First-principles data

According to GGA-PBE, TaNb2V2N5 in R3m, no. 160 (at 6 GPa) has a mean atomic volume of 9.8 Å^3/atom.
At the GGA-PBEsol level, TiTaAl6 in Cmmm, no. 65 (-2% biaxial strain in the (001) plane) shows a mean atomic volume of 15.1 Å^3/atom.
At the DFT-LDA level, Cs3TaO8 in I-42m, no. 121 (+1.5% biaxial strain in the (110) plane) shows a mean atomic volume of 17.5 Å^3/atom.
At the DFT-LDA level, WSeTe in P-6m2, no. 187 shows a mean atomic volume of 21.6 Å^3/atom.
At the GGA-PBEsol level, K2AgGaH6 in Fm-3m, no. 225 (at 3 GPa) shows a mean atomic volume of 11.1 Å^3/atom.
At the vdW-DF-cx level, NbMo2HfS8 in P-6m2, no. 187 shows a mean atomic volume of 18.8 Å^3/atom.
At the revPBE level, Ca2SiN2Cl2 in C2/m, no. 12 (at 2 GPa) shows a mean atomic volume of 19.8 Å^3/atom.
At the MACE-MPA-0 (machine-learned potential) level, K2BiNbO6 in Pmm2 shows a mean atomic volume of 14.7 Å^3/atom.
At the AM05 level, LiZn in R-3m shows a mean atomic volume of 13.7 Å^3/atom. Experiment gives LiZn (Fd-3m) a volume of 15.14 Å³/atom (diffraction).
At the PET-OMat-S (machine-learned potential) level, HfMoTi2O8 in Cmm2, no. 35 shows a mean atomic volume of 11.5 Å^3/atom.
According to rigid-ion Morse (force field), MgZnO2 in P-4m2, no. 115 (-0.75% biaxial strain in the (001) plane) has a mean atomic volume of 11.8 Å^3/atom.
At the rev-vdW-DF2 level, InBN2 in P-6m2, no. 187 shows a mean atomic volume of 14.5 Å^3/atom.
According to GGA-PBEsol, TaNb3CN3 in Pmm2, no. 25 (-1% uniaxial strain along [001]) has a mean atomic volume of 10.7 Å^3/atom.
At the MACE-MPA-0 (machine-learned potential) level, GeSc2Te4 in I-4m2, no. 119 (at 4 GPa) shows a mean atomic volume of 27.4 Å^3/atom.
According to optB88-vdW, SnPtS3Se in P3m1, no. 156 (+0.8% biaxial strain in the (0001) plane) has a mean atomic volume of 22.5 Å^3/atom.
At the GGA-PBE level, orthorhombic MgSiN2 in Pna21 (+0.5% biaxial strain in the (010) plane) shows a mean atomic volume of 10.9 Å^3/atom.